Simulation summary

K2HOCl (P21/m)
functional: WC
calculated Eg: 3.88 eV

La5FeAg2 (Pbam), (010) slab, slab thickness = 18.3 Å
functional: HISS+SOC
E_vac − EF: 3.05 eV

AgBrCl (P21/m), 2D sheet, 1-layer-thick film
functional: r2SCAN+D3(BJ)
electronic DOS in a window of about ±0.2 eV centered on the Fermi energy: 1.018 states/eV per atom

Ir3Rh (I4/mmm)
functional: PBEsol
electronic DOS in a window of about ±0.2 eV centered on the Fermi energy: 0.990 states/eV per atom

ZrMoGe (Pnma), (010) slab, slab thickness = 3.5 Å
functional: PBEsol
calculated Eg: 0.00 eV

BaPt2Al2 (P4/nmm)
functional: PBEsol
electronic DOS in a window of about ±0.4 eV centered on the Fermi energy: 0.568 states/eV per atom

α-vanadium pentoxide (Pmmn), yttrium-on-vanadium substitution, 1 out of 8
functional: DD-RSH-CAM
calculated largest gap near EF: 3.981 eV
calculated E_gap (HOMO-LUMO): 3.981 eV
total spin moment ms of the cell: 2 Bohr magnetons
largest atomic spin magnetic moment: 1.425 Bohr magnetons
measured: undoped V2O5 (Pmmn): band gap = 2.23 eV

dibarium silicide (Pnma), (010) slab, slab thickness = 7.9 Å
functional: r2SCAN
nearest-neighbor distance averaged over all atoms: 3.204 Å
film thickness (nucleus to nucleus): 7.062 Å
closest atom–atom distance: 3.143 Å

RhNiCu2Al4 (C2), platinum-on-nickel substitution, 1 out of 4
functional: LDA (VWN)
electronic DOS in a window of about ±0.4 eV centered on the Fermi energy: 0.312 states/eV per atom

TaPtSe3Te (Cm), 2D sheet, 2L
functional: MS0
remark: doubtful
E_vac − EF: 4.30 eV

magnesium sesquicarbide (C2/m), (100) slab, slab thickness = 14.0 Å
functional: N12-SX
electron affinity (EA): 2.60 eV

Hf3Co2Zn3 (P31m), neutral cobalt-site vacancy, supercell of 24 atoms
functional: r2SCAN
mean outward relaxation of the nearest neighbours around the defect: -0.012 Å
maximum atomic displacement in the host lattice: 0.095 Å

V9W4 (R-3m), neutral tungsten-site vacancy (16-fold site), in the vanadium-rich limit, using a cell of 52 atoms
functional: LDA
remark: doubtful: it includes the strain energy of another functional's geometry
formation energy: 6.00 eV

Ti3Ir2CoIn2Al (Amm2)
functional: r2SCAN
electronic DOS in a window of about ±0.4 eV centered on the Fermi energy: 0.463 states/eV per atom
spin polarization near EF: 5.08 %
largest atomic spin magnetic moment: 0.705 Bohr magnetons

In2AlPAs2 (P3m1), Ge substituting for As (site 3 of 4), 1 in 16
functional: TPSSh
remark: doubtful
calculated largest gap near EF: 0.503 eV

ceria (CeO2) (Fm-3m), (111) slab, slab thickness = 6.2 Å
functional: r2SCAN+SOC
calculated Eg: 2.01 eV
measured: bulk CeO2 (fluorite, Fm-3m): band gap = 3.2 eV (single crystal, UV-visible absorption)